First-principles data

We ran DFT-r2SCAN on BiCd2GaO6 [R3] and found that its density is 7.79 g/cc, its signed distance to the hull of all other phases (positive above) is -3 meV per atom and its cohesive energy per atom is 3.78 eV atom⁻¹.

When L12 Pd$_3$Pb is calculated with DFT-r2SCAN, the enthalpy of formation is -0.32 eV atom⁻¹. In experiments on it, the formation enthalpy is -118.4 kJ/mol (high-temperature direct synthesis calorimetry).

We ran DFT (LDA) on monoclinic NaBaThF$_7$ [#11] and found that its computed lowest direct bandgap is 6.57 eV.

When Sc2Zr3Pt3 [Cmcm] is calculated with DFT-r2SCAN, the enthalpy of formation is -0.98 eV atom⁻¹.

We ran HSE06 defect energies with mass action on a solid solution of 20 mol% WS$_2$ in WSe$_2$, Nb-doped at a level of 10^20.7 cm⁻³, after growth at 1100 °C with anion share 0.65 (remark: an upper limit) and found that its log10 of the compensating charge concentration in cm⁻³ is 12.

When Rh4Cu2Ge2H [C2] (no spin) is calculated with DFT-r2SCAN, the density is 10.40 g/cc, the cohesive energy per atom is 4.66 eV atom⁻¹ and the density of states at the Fermi level is 0.24 per eV per atom.

When orthorhombic Y$_5$IrPt$_2$As$_2$ [#63] is calculated with r2SCAN+rVV10, the net magnetic moment μ is 0.00 Bohr magnetons per atom.

When orthorhombic BaNiC$_2$ (001) [#38] (nonmagnetic calculation) is calculated with DFT-r2SCAN, the surface energy σ is 0.91 J m-2.

We ran r2SCAN+rVV10 on tetragonal YH [#131] and found that its net magnetic moment μ is 0.00 Bohr magnetons per atom.

When PdTh2N2 [I4/mmm] is calculated with DFT-r2SCAN, the volume is 20.3 Å³ per atom.

We ran DFT-r2SCAN on hexagonal CaRu$_6$P$_4$ [#187] and found that its net magnetic moment μ is 0.00 Bohr magnetons per atom.

When the (010) surface of LaPdAl2 [Cmcm] is calculated with RPBE (remark: on (010), nearest to Al), the dissociation barrier of adsorbed N$_2$ (RPBE) is 0.44 eV and the RPBE dissociative adsorption energy of N$_2$ (adjacent fragments) is -2.74 eV.

When hexagonal MoSi$_2$N$_4$ (0001) [#194] is calculated with r2SCAN+rVV10, the valence band maximum below the vacuum level is 5.40 eV.

When tetragonal LiPdH (100) [#123] is calculated with DFT-r2SCAN, the surface energy σ is 1.02 J m-2.

When the anion-first Ga$_3$InPAs$_3$-on-InAs heterojunction at a strain of −1% is calculated with our DFT code (r2SCAN) (remark: positive if it keeps its carrier in the second material), the valence band offset is -0.0949 eV and the CBM offset is 0.160 eV.

When rhombohedral LaGeCl [#166] is calculated with r2SCAN+rVV10, the volume is 26.5 Å³ per atom.

We ran r2SCAN+rVV10 on tetragonal ZnAu$_2$I$_4$ [#88] and found that its density is 6.41 g/cc, its signed distance to the hull of all other phases (positive above) is 32 meV per atom and its cohesive energy per atom is 2.44 eV atom⁻¹.

When monoclinic Na$_2$Ti$_3$O$_7$ [#11] is calculated with DFT-r2SCAN, the volume is 12.1 Å³ per atom. In experiments on it, the volume is 12.16 Å³/atom (diffraction).

We ran an optimally tuned hybrid (PBE-based) on rocksalt MgO and found that its min. direct gap minus E$_g$ (optimally tuned hybrid DFT) is 0.00 eV, its tuned short-range Fock exchange fraction α is 34.4 % and its WF spread Ω for the orbital used to tune the hybrid is 0.88 Å².

When Eu2O2Te [I4/mmm] (face: (0 0 1)) is calculated with r2SCAN, with faces that a learned potential relaxed and DFT didn't, the E$_{form}$ of a 5 nm particle from MLFF-relaxed slabs not re-relaxed in DFT is -2.538 eV atom⁻¹.

When zinc-doped GaP with a dopant concentration of 10^18.3 cm⁻³, annealed at 625 °C after growth at 800 °C, an anion share of 0.9 and a hydrogen partial pressure of 10^−1.5 bar is calculated with VASP (PBEsol), the base-10 logarithm of the hole concentration per cm³ is 18.19, the acceptor level E$_A$ is 0.0404 eV and the supersaturation (μ − μ$_{sat}$) is -0.590 eV.

We ran DFT-r2SCAN on Ru: the Ru(0001) surface with 4 N added, structure 89cac3 and found that its energy difference ΔE with respect to the starting configuration is -2.15 eV.

When hexagonal Ba$_3$BiBO$_3$ [#194] is calculated with r2SCAN+rVV10, the enthalpy of formation is -2.53 eV atom⁻¹.

When rhombohedral ZrNF [#166] is calculated with vdW-DF3-opt2, the enthalpy of formation is -2.70 eV atom⁻¹.

When orthorhombic Ca$_2$SnO$_4$ [#55] is calculated with DFT-r2SCAN, the volume is 13.0 Å³ per atom. In experiments on Ca2SnO4 (Pbam), the volume is 13.02 Å³/atom (diffraction).

We ran our DFT code (PBE-D4) on microporous SiO$_2$ (IZA code ATO) at 295 K under a pressure of 8 bar (CF$_4$ diluted to 10% in N$_2$, regeneration pressure 0.02 bar) and found that its swing capacity is 0.521 mmol/g and its fraction desorbed is 57.6 %.

We ran DFT-r2SCAN on PtGa4 [P4/mmm] and found that its net magnetic moment μ is 0.00 Bohr magnetons per atom.

When monoclinic MgHgP$_2$O$_7$ [#5] is calculated with DFT-r2SCAN, the density is 5.16 g/cc and the cohesive energy per atom is 4.86 eV atom⁻¹.

When HoSbTe [Cmcm] is calculated with DFT-PBE, the density is 6.81 g/cc, the signed distance to the hull of all other phases (positive above) is 107 meV per atom and the density of states at the Fermi level is 0.10 per eV per atom.

When As2O3 [Pna21] is calculated with DFT-r2SCAN, the enthalpy of formation is -1.24 eV atom⁻¹. In experiments on As2O3 (porcelain-like), the formation enthalpy is -156.4 kcal/mol (from crystalline arsenic).

When trigonal Gd$_6$N [#162] is calculated with DFT-r2SCAN, the enthalpy of formation is -0.50 eV atom⁻¹.

We ran DFT-r2SCAN on the neutral O vacancy (Vac$_{O}$) in trigonal V$_2$Si$_2$O$_9$ [#156] and found that its change in net spin moment caused by a single vacancy is 2 μB.